Simulation summary

alpha-elemental tin (space group Fd-3m) was studied in LDA, where its density of states N(E) averaged over approximately EF ± 0.2 eV equals 0.087 states/eV per atom.
hexagonal CsCuI3 (space group P6_3/mmc) was studied in PBEsol, where its density of states N(E) averaged over approximately EF ± 0.2 eV equals 0.743 states/eV per atom.
triclinic MnIrB2P2 (space group P1) (pressurized to 6 GPa) was studied in PBE (remark: doubtful: the cells may differ in a second way, such as a distortion that only some of them made, so their differences needn't come from the stated change), where its density of states N(E) averaged over approximately EF ± 0.2 eV equals 0.161 states/eV per atom.
hexagonal ReSeTe (space group P-6m2) was studied in PBE, where its density of states N(E) averaged over approximately EF ± 0.2 eV equals 0.892 states/eV per atom, its spin polarization around the Fermi energy equals 11.10 % and its highest spin moment of any atom equals 0.347 μB.
Within PBE, rhombohedral MnCo3 (space group R-3m) (under biaxial strain of -1% in the (0001) plane) is found to have a density of states N(E) averaged over approximately EF ± 0.2 eV of 1.113 states/eV per atom, an average band velocity magnitude at EF of 2.897 10⁵ m/s, a spin polarization around the Fermi energy of -41.29 % and a highest spin moment of any atom of 2.700 μB. Experimentally, unstrained Co0.75Mn0.25 (alloy, Fm-3m) has an ordered moment of 0.6 μB (for Co, average moment).
Within PBEsol, CdSnNAs (space group R3m) is found to have a density of states N(E) averaged over approximately EF ± 0.2 eV of 0.463 states/eV per atom and an average band velocity magnitude at EF of 3.920 10⁵ m/s.
Within PBEsol, Ti2Mo2CN (space group I-4m2) is found to have a density of states N(E) averaged over approximately EF ± 0.2 eV of 0.801 states/eV per atom.
trigonal Hg2AsBr (space group P3m1) was studied in r2SCAN, where its density of states N(E) averaged over approximately EF ± 0.2 eV equals 0.133 states/eV per atom.
hcp elemental potassium (space group P6_3/mmc) was studied in PBEsol, where its density of states N(E) averaged over approximately EF ± 0.2 eV equals 0.745 states/eV per atom.
orthorhombic ordered Zr0.5Ti0.5Si2 (space group F222) ([010]–[100] shear strain: +1.12%) was studied in PBE, where its density of states N(E) averaged over approximately EF ± 0.2 eV equals 0.364 states/eV per atom, its E_strain equals 0.591 meV/atom and its stress in shear equals 1.077 GPa.
Within LDA, trigonal CoCuIn (space group P3m1) (under biaxial strain of +0.5% in the (0001) plane) is found to have a density of states N(E) averaged over approximately EF ± 0.2 eV of 0.739 states/eV per atom, an E_strain of 0.641 meV/atom and an avg. in-plane stress (+ = tension) of 1.687 GPa.
Within PBEsol, L12 Pd3Au is found to have a density of states N(E) averaged over approximately EF ± 0.2 eV of 1.255 states/eV per atom and an average band velocity magnitude at EF of 2.962 10⁵ m/s.
Within PBE, monoclinic PtCo2Pd5 (space group Pm) is found to have a density of states N(E) averaged over approximately EF ± 0.2 eV of 1.048 states/eV per atom, a spin polarization around the Fermi energy of -56.69 % and a highest spin moment of any atom of 2.087 μB.
Within PBE+D3(BJ), 1T-platinum(IV) selenide (space group P-3m1) (pressurized to 3 GPa) is found to have a density of states N(E) averaged over approximately EF ± 0.2 eV of 0.239 states/eV per atom.
Within rev-vdW-DF2, tetragonal CdSnTe2 (space group P4mm) is found to have a density of states N(E) averaged over approximately EF ± 0.2 eV of 0.426 states/eV per atom.
Within PBEsol, orthorhombic MoAg (space group Cmmm) ([100] axis strained uniaxially by -3%) is found to have a density of states N(E) averaged over approximately EF ± 0.2 eV of 0.665 states/eV per atom and an average band velocity magnitude at EF of 5.627 10⁵ m/s.
Within r2SCAN, tetragonal Ge3C (space group P-4m2) is found to have a density of states N(E) averaged over approximately EF ± 0.2 eV of 0.079 states/eV per atom.
Within LDA, rhombohedral IrV2RuO6 (space group R3) is found to have a density of states N(E) averaged over approximately EF ± 0.2 eV of 0.652 states/eV per atom, a spin polarization around the Fermi energy of 99.90 % and a highest spin moment of any atom of 1.450 μB.
Within r2SCAN, orthorhombic WTa (space group Cmmm) is found to have a density of states N(E) averaged over approximately EF ± 0.2 eV of 0.718 states/eV per atom, an average band velocity magnitude at EF of 6.609 10⁵ m/s, an isotropic shear modulus μ (Hill approximation) of 73.01 GPa, a Young's modulus (Voigt–Reuss–Hill average) of 200.4 GPa, a Poisson's ratio from the Hill-averaged bulk and shear moduli of 0.373 and a longitudinal acoustic velocity (polycrystalline average) of 4.455 km/s.
trigonal NbMoSe2S2 (space group P3m1) ([1-100] axis strained uniaxially by -1.5%) was studied in PBE+D3(BJ), where its density of states N(E) averaged over approximately EF ± 0.2 eV equals 0.465 states/eV per atom, its E_strain equals 2.473 meV/atom and its σ (uniaxial, tension positive) equals -2.556 GPa.
Within PBEsol, trigonal Co2CuAg (space group P3m1) is found to have a density of states N(E) averaged over approximately EF ± 0.2 eV of 0.584 states/eV per atom and a highest spin moment of any atom of 1.714 μB.
A sheet of tungsten(IV) telluride (-1.5% in-plane biaxial strain) was studied in PBE, where its density of states N(E) averaged over approximately EF ± 0.2 eV equals 0.166 states/eV per atom, its E_strain equals 7.095 meV/atom and its mean in-plane 2D stress (positive = tensile) equals -2.071 N/m.
delta′-niobium(III) nitride ([1-100] axis strained uniaxially by +1.6%) was studied in r2SCAN, where its density of states N(E) averaged over approximately EF ± 0.2 eV equals 0.288 states/eV per atom, its average band velocity magnitude at EF equals 4.295 10⁵ m/s, its E_strain equals 2.290 meV/atom and its σ (uniaxial, tension positive) equals 4.869 GPa.
Nb2WMo2 (space group R-3m) (-3% biaxial strain in the (0001) plane) was studied in LAK, where its density of states N(E) averaged over approximately EF ± 0.2 eV equals 0.473 states/eV per atom.
Na6GeS (space group P-6m2) (at 2 GPa) was studied in PBEsol, where its density of states N(E) averaged over approximately EF ± 0.2 eV equals 0.263 states/eV per atom.
hexagonal ReSTe (space group P6_3mc) was studied in vdW-DF, where its density of states N(E) averaged over approximately EF ± 0.2 eV equals 1.074 states/eV per atom, its isotropic shear modulus μ (Hill approximation) equals 9.83 GPa, its Young's modulus (Voigt–Reuss–Hill average) equals 25.72 GPa, its elastic modulus C11 equals 53.07 GPa, its elastic modulus C12 equals 14.79 GPa and its elastic modulus C13 equals 13.28 GPa.
rhombohedral Hf3Te4 (space group R-3m) (under biaxial strain of -0.75% in the (0001) plane) was studied in PBE+D3(BJ), where its density of states N(E) averaged over approximately EF ± 0.2 eV equals 0.803 states/eV per atom and its avg. in-plane stress (+ = tension) equals -0.659 GPa.
monoclinic WV3Si2Ge2 (space group Pm) ([010]–[100] shear strain: +1.5%) was studied in rev-vdW-DF2, where its density of states N(E) averaged over approximately EF ± 0.2 eV equals 0.640 states/eV per atom.
CdBe2Ge2 (space group P4/nmm) was studied in PBE+D3, where its density of states N(E) averaged over approximately EF ± 0.2 eV equals 0.189 states/eV per atom.
monoclinic molybdenum diarsenide (space group C2/m) ([001]–[010] shear strain: +3.6%) was studied in LDA, where its density of states N(E) averaged over approximately EF ± 0.2 eV equals 0.331 states/eV per atom, its E_strain equals 5.194 meV/atom and its stress in shear equals 2.809 GPa.
Within LDA, hexagonal WCo (space group P-6m2) is found to have a density of states N(E) averaged over approximately EF ± 0.2 eV of 1.075 states/eV per atom, an average band velocity magnitude at EF of 3.348 10⁵ m/s, a spin polarization around the Fermi energy of -9.01 % and a highest spin moment of any atom of 0.304 μB.
Within PBE+rVV10L, cubic elemental lead (space group Fd-3m) (pressurized to 1.5 GPa) is found to have a density of states N(E) averaged over approximately EF ± 0.2 eV of 0.263 states/eV per atom and an average band velocity magnitude at EF of 8.546 10⁵ m/s.